Simulation summary

SOGGA run on CuLaO3 (Imma), neutral O monovacancy (6-fold site), supercell of 40 atoms finished: N(E) within ~0.4 eV of E_F = 0.286 states/eV per atom
BEEF-vdW run on AuPd8Sn6 (R-3), (10-11) face, film 12.4 angstroms in thickness finished: WF = 4.6 eV
DFT (PBEsol) run on Au2Ca5 (C2/c), (001) face, film 7.6 angstroms in thickness finished: computed band-gap energy = 0.0 eV
r2SCAN+SOC run on Al6Cu2RuW (Amm2), (010) face, film 6.4 angstroms in thickness finished: WF = 4.6 eV
MS-PBEl run on SbTa2Ti (P42/mmc), Mg-for-Ti substitution, 1/8 substitution (remark: doubtful: it includes the strain energy of another functional's geometry) finished: energy of substitution = 1.3 eV
vdW-DF3-opt2 run on AsF5Ge (P1) finished: computed band-gap energy = 4.1 eV
DFT (PBEsol) run on N5Nb4 (I4/m), (100) face, film 10.2 angstroms in thickness finished: WF = 3.2 eV
DFT (PBEsol) run on Al3CrGe2Hf3 (P31m), neutral interstitial Hf, supercell of 27 atoms finished: largest atomic shift in the host crystal = 2.646 angstrom
r2SCAN-L run on NbSe4Ti (C2/m) finished: N(E) within ~0.4 eV of E_F = 0.461 states/eV per atom
DFT (PBEsol) run on BeCl3Rb (Cmc21), (010) face, film 20.6 angstroms in thickness finished: γ_surf = 0.1 J m⁻²
SevenNet-0 (machine-learned potential) run on FePt5 (P-62m), (10-10) face, film 4.1 angstroms in thickness finished: γ_surf = 1.7 J m⁻²
DFT (PBEsol) run on CrCuS2 (R3m) (remark: doubtful: the gap is so narrow that the bands may be crossed or inverted) finished: computed band-gap energy = 0.1 eV [measured: CrCuS2 (R3m): band gap 0.83 eV (nanostructure, UV-vis-NIR absorption)]
hybrid DFT (HSE06) run on AlCrLa3S7 (P63), neutral O at an interstitial site, supercell of 24 atoms (remark: doubtful) finished: computed largest energy gap near the Fermi level = 1.812 eV
DFT (r2SCAN) run on Fe3Mn2Ni3 (P4mm), neutral Ni monovacancy (next to 4 Fe, 4 Mn and 4 Ni), relative to the pure elements, supercell of 32 atoms finished: formation enthalpy = 2.2 eV
TASK run on BiCu2La3O8 (P4mm) finished: maximum site-projected spin moment = 0.021 μB
DFT (r2SCAN) run on Ga2MgY2 (P4/mbm), (100) face, film 14.6 angstroms in thickness finished: mean distance to the closest neighbouring atom = 2.820 angstrom, slab thickness between the outermost nuclei = 13.47 angstrom, separation of the closest pair of atoms = 2.586 angstrom